Simulation summary

At the DFT-HSE06 level, rubidium lutetium gallium bromide (Rb₂LuGaBr₆) (space group R3̄) shows a volume of 37.4 Å³/atom.

At the SevenNet-0 (machine-learned potential) level, intermetallic Au₄InPd₇ (space group P4̄3m) shows a volume of 20.2 Å³/atom.

According to DFT-PBEsol, intermetallic HfPd₃Zn₂ (space group P4/mmm) has a volume of 15.2 Å³/atom.

According to DFT-r2SCAN, intermetallic LuRuZn₂ (space group I4/mmm) has a volume of 16.0 Å³/atom.

At the GFN1-xTB (tight binding) level, GeSi (space group R3̄m) (+0.75% equibiaxial strain in (0001)) shows a volume of 23.3 Å³/atom.

At the BEEF-vdW level, intermetallic TiTa₂Mo (space group Fm3̄m) shows a volume of 17.2 Å³/atom.

At the r2SCAN+rVV10 level, platinum nickel oxide (PtNi₃O₆) (space group R3) (+1% equibiaxial strain in (0001)) shows a volume of 9.7 Å³/atom.

Experiment gives Ca3GeO (Pm-3m) a volume of 21.14 Å³/atom (diffraction). At the DFT-r2SCAN level, Ca₃GeO (space group Imma) shows a volume of 20.9 Å³/atom.